DFT results

PBE predicts that HfZr3O8 (P-4m2) (-1.6% uniaxial strain along [001]) has a lattice parameter a of 3.615 Å, a length of lattice vector c of 10.34 Å, a volumetric mass density of 7.125 g/cm3, an average nearest-neighbour interatomic distance of 2.080 Å, a shortest Hf–neighbor distance in the first coordination shell of 2.081 Å and a first-shell Hf bond distance (max.) of 2.081 Å. PBEsol gives ScAl2N3 (P3m1) a lattice parameter a of 3.193 Å, a length of lattice vector c of 7.953 Å, a volumetric mass density of 3.333 g/cm3, an average nearest-neighbour interatomic distance of 1.925 Å, a shortest N–neighbor distance in the first coordination shell of 1.892 Å and a first-shell N bond distance (max.) of 2.130 Å. r2SCAN predicts that Ti₅Hf₂N₇ (C2/m) (C2/m chemical order, 52% hetero-pairs) has a lattice parameter a of 9.690 Å, a b-axis length of 4.335 Å, a length of lattice vector c of 6.859 Å, a volumetric mass density of 8.086 g/cm3, an average nearest-neighbour interatomic distance of 2.142 Å and an angle between the a and c axes of the conventional cell of 98.16 deg. PBE predicts that Al₈Ni₂TbEr (Cmmm) has a lattice parameter a of 11.57 Å, a b-axis length of 17.79 Å and a length of lattice vector c of 4.054 Å. PBE gives TiHfSrBaO₆ (Pmmm) a lattice parameter a of 4.100 Å, a b-axis length of 5.755 Å, a length of lattice vector c of 5.758 Å, a volumetric mass density of 6.689 g/cm3 and an average nearest-neighbour interatomic distance of 2.180 Å. PBE gives Rb6BiAs (P4/mmm) (at 4.5 GPa) a lattice parameter a of 5.761 Å, a length of lattice vector c of 8.259 Å, a volumetric mass density of 4.826 g/cm3, an average nearest-neighbour interatomic distance of 3.515 Å, a shortest Rb–neighbor distance in the first coordination shell of 3.485 Å and a first-shell Rb bond distance (max.) of 4.337 Å. LDA gives VCaSrO₄ (I4mm) a lattice parameter a of 3.707 Å, a length of lattice vector c of 12.11 Å, a volumetric mass density of 4.844 g/cm3, an average nearest-neighbour interatomic distance of 2.018 Å, a shortest Sr–neighbor distance in the first coordination shell of 2.339 Å and a first-shell Sr bond distance (max.) of 2.630 Å. PBE predicts that CoFe₄B₂As (I4/mcm) has a lattice parameter a of 5.454 Å and a length of lattice vector c of 10.75 Å. PBEsol predicts that orthorhombic nickel germanide has a lattice parameter a of 5.321 Å, a b-axis length of 3.442 Å, a length of lattice vector c of 5.735 Å, a volumetric mass density of 8.304 g/cm3 and an average nearest-neighbour interatomic distance of 2.324 Å. In the lab, it shows a = 5.4, b = 3.45, c = 5.85 Å (powder, X-ray diffraction, on the paper's own axes). PBE predicts that Hf₂N (dihafnium nitride) (P4₂/mnm) has a lattice parameter a of 5.343 Å, a length of lattice vector c of 3.254 Å, a volumetric mass density of 13.26 g/cm3, an average nearest-neighbour interatomic distance of 2.232 Å, a shortest N–neighbor distance in the first coordination shell of 2.232 Å and a first-shell N bond distance (max.) of 2.244 Å. PBEsol predicts that LiCuS2 (Pnnm) has a lattice parameter a of 5.843 Å, a b-axis length of 6.521 Å, a length of lattice vector c of 3.359 Å, a volumetric mass density of 3.493 g/cm3, an average nearest-neighbour interatomic distance of 2.303 Å and a shortest S–neighbor distance in the first coordination shell of 2.223 Å. PBE gives BaCoSO (Cmcm) (-1% biaxial strain in the (100) plane) a lattice parameter a of 4.001 Å, a b-axis length of 12.57 Å, a length of lattice vector c of 6.073 Å, a volumetric mass density of 5.315 g/cm3, an average nearest-neighbour interatomic distance of 2.260 Å and a shortest Ba–neighbor distance in the first coordination shell of 2.906 Å. Measurements on BaCoSO (Cmcm) find a = 3.988, b = 12.755, c = 6.107 Å (X-ray powder diffraction, on the paper's own axes). PBEsol predicts that rock-salt titanium carbide has a lattice parameter a of 4.293 Å, a volumetric mass density of 5.025 g/cm3 and an average nearest-neighbour interatomic distance of 2.147 Å. Experiment gives TiC (Fm-3m) a = 4.328 Å (B1 (NaCl), MC_x) and a density of 4.9 g/cm³ (whisker). PBEsol predicts that Ir₄Mo₂NbTaSi₄ (Pm) (under biaxial strain of -0.8% in the (001) plane) has a lattice parameter a of 6.255 Å, a b-axis length of 3.767 Å, a length of lattice vector c of 7.221 Å, a volumetric mass density of 13.15 g/cm3, an average nearest-neighbour interatomic distance of 2.441 Å and a shortest Nb–neighbor distance in the first coordination shell of 2.634 Å. rVV10 predicts that Pb₂SiN₂Cl₂ (C2/m) has a lattice parameter a of 11.11 Å, a b-axis length of 3.947 Å, a length of lattice vector c of 7.358 Å, a volumetric mass density of 5.757 g/cm3, an average nearest-neighbour interatomic distance of 2.256 Å and an angle between the a and c axes of the conventional cell of 104.5 deg. r2SCAN gives Nb₄TaN₅ (Amm2) a lattice parameter a of 2.879 Å, a b-axis length of 2.951 Å, a length of lattice vector c of 25.55 Å, a volumetric mass density of 9.525 g/cm3 and an average nearest-neighbour interatomic distance of 2.225 Å. r2SCAN gives SnGaAs₂ (R-3m) (under 7.5 GPa pressure) a lattice parameter a of 3.812 Å, a length of lattice vector c of 18.66 Å, a volumetric mass density of 7.178 g/cm3, an average nearest-neighbour interatomic distance of 2.659 Å and an avg. NN distance at the As site (6 neighbors) of 2.697 Å. r2SCAN predicts that CoPtSi₄ (R-3m) (under 10 GPa pressure) has a lattice parameter a of 3.800 Å, a length of lattice vector c of 19.33 Å, a volumetric mass density of 7.548 g/cm3, an average nearest-neighbour interatomic distance of 2.278 Å and an avg. NN distance at the Pt site (8 neighbors) of 2.440 Å. PBE predicts that BaSrTi₂O₆ (BST50) (Pm) (under 6 GPa pressure) has a lattice parameter a of 3.957 Å, a b-axis length of 3.931 Å, a length of lattice vector c of 7.898 Å, a volumetric mass density of 5.633 g/cm3, an average nearest-neighbour interatomic distance of 2.069 Å and a shortest Ba–neighbor distance in the first coordination shell of 2.766 Å. PBE gives FeCo (R-3m) a lattice parameter a of 2.532 Å, a length of lattice vector c of 12.26 Å, a volumetric mass density of 8.398 g/cm3, an average nearest-neighbour interatomic distance of 2.512 Å and a minimum Co–neighbor distance d_min of 2.512 Å. Experimentally, FeCo (phase not stated) has a density of 8.3 g/cm³ (Permendur, nominal 50% Co). PBE predicts that L12 lanthanum tristannide has a lattice parameter a of 4.815 Å, a volumetric mass density of 7.366 g/cm3 and an average nearest-neighbour interatomic distance of 3.404 Å. When it is measured, a = 4.774 Å (quoted from Gambino et al.). r2SCAN gives Sn₄Ge₂Se₃Te₃ (P2/m) (under 8 GPa pressure) a lattice parameter a of 7.130 Å, a volumetric mass density of 6.929 g/cm3, an average nearest-neighbour interatomic distance of 2.890 Å, a shortest Te–neighbor distance in the first coordination shell of 2.819 Å, a first-shell Te bond distance (max.) of 2.969 Å and a volume change of -11.67 %. PBEsol predicts that AlCuAs₂P₂ (C2) (under biaxial strain of -0.5% in the (001) plane) has a lattice parameter a of 10.15 Å, a b-axis length of 4.144 Å, a length of lattice vector c of 6.968 Å, a volumetric mass density of 4.536 g/cm3, an average nearest-neighbour interatomic distance of 2.326 Å and a shortest As–neighbor distance in the first coordination shell of 2.331 Å. r2SCAN gives Sn₃SeTe₂ (C2/m) (+0.8% [010] uniaxial strain) a lattice parameter a of 7.643 Å, a b-axis length of 13.40 Å, a length of lattice vector c of 7.644 Å, a volumetric mass density of 6.227 g/cm3, an average nearest-neighbour interatomic distance of 3.076 Å and a shortest Sn–neighbor distance in the first coordination shell of 3.027 Å.